Simulation summary

formula; space group; system; experiment; theory; remark; result
Hg2SSe; #156; under biaxial strain of +1.2% in the (0001) plane; -; DFT (PBE); -; "cell parameter a 4.380 angstrom; c-axis lattice parameter 21.05 angstrom; mass per unit volume 7.299 g cm⁻³; average nearest-neighbour interatomic distance 2.641 angstrom; shortest Hg nearest-neighbour distance 2.597 angstrom; longest Hg–X distance (X = first-shell neighbor) 2.722 angstrom"
SnGe5Se2Te4; Cm; +2% uniaxial strain along [001]; -; DFT (PBE); -; calculated direct gap Eg,dir 0.546 eV
PdCr2RuP4; P-3m1; -; -; MACE-MPA-0 (machine-learned potential); -; minimum optical phonon frequency ω_min at the Γ point (imaginary modes negative) 62.23 cm-1
Ga4Br7; #166; -; -; DFT (r2SCAN); -; harmonic average of the effective mass of holes over crystal directions 2.478 m_e
Co4AlGe3; #146; -; -; DFT (PBEsol); -; "density of electronic states g(E) within roughly 0.2 eV on either side of the Fermi level 0.722 states/eV per atom; spin polarization ratio near the Fermi energy -47.94 %; maximum local spin moment 0.291 μB"
Al2MoO6; #162; -; -; HSE06@PBE; -; calculated electronic band gap 3.38 eV
BN; #187; -; optical gap 6.04 eV (deep-UV cryogenic micro-photoluminescence of the exciton); HSE06@PBE; -; calculated electronic band gap 5.66 eV
Mo2SSe2Te; #156; under biaxial strain of +0.5% in the (0001) plane; -; DFT (LDA); -; harmonic average of the effective mass of holes over crystal directions 0.936 m_e
ZrPt2Se6; P-3m1; on the lattice of TiPt2Se6; -; DFT (PBEsol); -; density of electronic states g(E) within roughly 0.2 eV on either side of the Fermi level 0.165 states/eV per atom
SiGe; #186; under biaxial strain of -4.5% in the (0001) plane, other dimensions fixed; -; Tersoff (force field); -; "strain-induced change in total energy 65.55 meV per atom; mean in-plane normal stress in the tension-positive convention -11.98 GPa"
Li2Sr6SbAsO12; #148; under biaxial strain of -0.8% in the (11-20) plane; -; HSE06@PBE; -; calculated direct gap Eg,dir 5.293 eV
BaSrTi2O6; #107; -; -; rigid-ion Morse (force field); doubtful; total-energy difference E − E(ordered Pmm2) 5.662 meV per atom
CuSbN2; #122; -; -; PET-MAD-S 1.6 (machine-learned potential); -; "Voigt–Reuss–Hill shear modulus 43.70 GPa; Young's modulus (Voigt–Reuss–Hill average) 118.5 GPa; C11 163.1 GPa; C12 114.4 GPa; C13 121.4 GPa; C33 194.2 GPa"
BiRuTi2O6; #146; -; -; DFT (PBE); -; ΔEf -1.88 eV per atom
NaN3; #12; -; -; PBEsol+D3(BJ); -; harmonic average of the effective mass of holes over crystal directions 2.288 m_e
AgFeCrF6; #102; -; -; PBE+U; -; net magnetization 0.78 μB/atom
HfSi2N4; #122; -; -; GFN1-xTB (tight binding); doubtful: it relaxed to a cell whose proportions differ from the given one's by over 8%; calculated electronic band gap 1.59 eV
Al4P2AsSb; Cm; -; -; GFN1-xTB (tight binding); -; volume per atom 22.2 A^3/atom
WMo2; P-3m1; -1% biaxial strain in the (0001) plane; -; DFT (PBEsol); -; minimum optical phonon frequency ω_min at the Γ point (imaginary modes negative) 183.6 cm-1
zinc-blende AlAs; #216; -; volume 22.67 Å³/atom (diffraction); LAK; -; volume per atom 23.5 A^3/atom
B2 NbRu; Pm-3m; -; -; SCAN; without LO-TO splitting; highest-frequency Γ mode without LO–TO splitting 134 cm-1
BiVBr6; -; two-dimensional crystal; -; DFT (PBEsol); -; CBM depth below vacuum 5.43 eV
Cs6CuAgO2; #187; under biaxial strain of -0.5% in the (0001) plane; -; DFT (r2SCAN); -; "cell parameter a 8.001 angstrom; c-axis lattice parameter 7.187 angstrom; mass per unit volume 4.171 g cm⁻³; average nearest-neighbour interatomic distance 3.060 angstrom; shortest O nearest-neighbour distance 2.824 angstrom; longest O–X distance (X = first-shell neighbor) 2.825 angstrom"
ZnGeSi2N4; #82; -; -; DFT (LDA); -; volume per atom 10.9 A^3/atom